Calculated properties

A (0001) slab of β-silicon nitride (5.9 Å thick film) was studied in PBEsol, where its ionisation energy equals 6.20 eV.

A 2D slab of Ge4Te3Se was studied in PBE, where its mean nearest-neighbor separation equals 2.662 Å, its z_max − z_min of the atomic positions equals 3.079 Å, its a-axis lattice constant equals 8.396 Å, its length of lattice vector b equals 8.717 Å, its average nearest-neighbor distance around Se (CN = 3) equals 2.605 Å and its average nearest-neighbor distance around Te (CN = 3) equals 2.845 Å.

Within PBEsol, a (0001) slab of alpha-quartz silica (P3221, no. 154) (9.1 Å thick film) is found to have an ionisation energy of 8.38 eV. When SiO2 (amorphous) is measured, the ionisation energy is 9.4 eV.

A (010) slab of Al4P2AsSb (Cm, no. 8) (6.1 Å thick film) was studied in PBEsol, where its electron affinity χ equals 5.12 eV.

A (100) slab of ZnNiLaSi (Cmmm, no. 65) (8.3 Å thick film) was studied in r2SCAN, where its workfunction equals 3.67 eV.

Within PBE, a (010) slab of BaNCSCl (P21/m, no. 11) (6.9 Å thick film) (remark: doubtful: it includes the strain energy of another functional's geometry) is found to have a γ_surf of 0.26 J/m2.

Within PBE+D3(BJ), a sheet of rhombohedral Sb2Se3 (R-3m) (3 layers) is found to have an ionisation energy of 5.08 eV. As measured, Sb2Se3 (orthorhombic, Pbnm setting, Pnma) has an ionisation energy of 5.13 eV ((100) face, XPS valence band edge and secondary electron cut-off).

ZrHfN (Pmn21, no. 31) was studied in r2SCAN, where its calculated Eg equals 0.00 eV.

Within PBE, a (10-10) slab of Na2ClBr (R-3m, no. 166) (10.8 Å thick film) is found to have an ionisation energy of 5.40 eV.

In2Ga2P2SbAs (Pm) was studied in LDA, where its enthalpy of formation equals -0.21 eV per atom.

zinc metasilicate (C2/m, no. 12) was studied in rigid-ion Morse (force field) (remark: doubtful: it relaxed to a cell whose proportions differ from the given one's by over 8%), where its V/N equals 10.8 Å³/atom. In the lab, ZnSiO3 (C2/c) shows a volume of 11.05 Å³/atom (diffraction).

GaBP2 (R3m, no. 160) was studied in PBE, where its C44 equals 71.86 GPa.